Simulation summary

Compound & Symmetry & System & Functional & Remark & Result & observed \\
\hline
ordered W$_{0.25}$Mo$_{0.75}$Se$_{1.75}$Te$_{0.25}$ & Pm, monoclinic & $\mathrm{W_{Mo}}^{×}$ center (next to 6 Se), 24-atom cell, from the pure elements & LDA & doubtful: it includes the strain energy of another functional's geometry & defect formation energy 0.38 eV & - \\
NbCrNi14 & P4/mmm & Mn substituting for Ni (site 1 of 5), 1 in 28 & r²SCAN & - & electronic DOS in a window of about ±0.4 eV centered on the Fermi energy 0.995 states/eV per atom; electron spin polarization in an energy window around E$_{F}$ -34.78 %; total magnetic moment per cell 18.7 μB; maximum site-projected spin moment 3.694 μB & - \\
Au$_{3}$BaSi & I4mm, tetragonal & $\mathrm{V_{Au}}^{×}$ center (9-fold site), 25-atom cell & r²SCAN & - & electronic DOS in a window of about ±0.4 eV centered on the Fermi energy 0.371 states/eV per atom & - \\
As$_{2}$CuY & I4/mmm, tetragonal & - & SevenNet-l3i5 (machine-learned potential) & - & C$_{44}$ 39.15 GPa; Voigt-Reuss-Hill Poisson ratio ν$_{VRH}$ 0.314; longitudinal sound velocity v$_{l}$ (polycrystalline) 4.766 km s⁻¹; isotropic aggregate V$_{S}$ 2.481 km s⁻¹; elastic Debye temperature θ$_{D}$ 310.1 K & As2CuY (P4/nmm): Debye temperature = 265 K (polycrystal, calorimetric, heat-pulse calorimetry) \\
(110) AuPdSc$_{2}$ surface & P4/mmm, tetragonal & 7.0 Å film & r2SCAN+SOC & - & calculated bandgap energy 0.00 eV & - \\
Ge2TiSiO8 & Pmmm & - & SCAN+rVV10 & - & calculated bandgap energy 1.82 eV & - \\
BNi$_{2}$Pt & Cmcm, orthorhombic & - & r2SCAN+rVV10 & - & formation energy -0.24 eV per atom & - \\
Ge$_{2}$LaRhZn & I$\bar{4}$m2, tetragonal & $\mathrm{C_{i}}^{×}$ center, 25-atom cell & HSE06 & - & electronic DOS in a window of about ±0.4 eV centered on the Fermi energy 0.327 states/eV per atom & - \\